First-principles data

As measured, KSrCO3F (P-6m2) has a size of the birefringence of 0.1049 (at 1064 nm, refractive indices measured at five wavelengths). We ran PBEsol on KSrCO$_{3}$F [P-6m2, No. 187] and found that its lowest ω$_{opt}$(Γ) (< 0 if imaginary) is 60.15 cm^-1, its average high-frequency dielectric constant is 2.373, its zero-frequency electronic refractive index (directional average) is 1.540 and its birefringence Δn (n$_{e}$ − n$_{o}$) is -0.122.
In experiments on SiC (15-layer polytype, R3m), the size of the birefringence is 0.0474 (doped, at 584 nm, interference fringes in a prism). In experiments on unstrained SiC (15R, R3m), the electronic permittivity is 6.52 (in the basal plane, 300 K) and the refractive index is 2.65 (in the basal plane). When 15R-SiC (+0.5% (0001) biaxial strain) is calculated with r2SCAN, the lowest ω$_{opt}$(Γ) (< 0 if imaginary) is 170.4 cm^-1, the average high-frequency dielectric constant is 6.633, the zero-frequency electronic refractive index (directional average) is 2.576 and the birefringence Δn (n$_{e}$ − n$_{o}$) is 0.035.